First-principles data

crystal  symmetry  method  V/N [A^3/atom]  measured
Ag2CdGeS4  Pna21  r2SCAN  23.1  -
Ca2Cu2Sn3  Cmcm  r2SCAN  23.1  -
cristobalite-like GeSe2  I-42d  HSE06+D3  25.5  -
KSbSe2  P-1  r2SCAN+rVV10  30.2  volume 30.48 Å³/atom (diffraction)
kagome-staircase Ni3V2O8  -  r2SCAN+U+rVV10  10.6  volume 10.74 Å³/atom (diffraction)
Y2Se  Cmcm  r2SCAN  27.9  -
LaHg2Bi  P4/mmm  r2SCAN  28.5  -
BaCuSeF  P4/nmm  HSE06  20.7  -
Ba5Bi3  P63/mcm  r2SCAN+rVV10  44.1  -
Tb  R-3m  optB86b-vdW  30.6  Tb (P63/mmc): volume 31.97 Å³/atom (diffraction)
Li3YIn4  R-3m  r2SCAN+rVV10  21.1  -
Ba2Ir3O8  R-3m  r2SCAN  15.3  -
La4Bi2O9  P1  r2SCANh  19.8  -
NdSb2  Cmce  r2SCAN+rVV10  29.3  -
Ba2MnCd2As2O2  I4/mmm  r2SCAN  21.0  -
Ag2Hg3CdGa2S8  P1  HSE06  23.8  -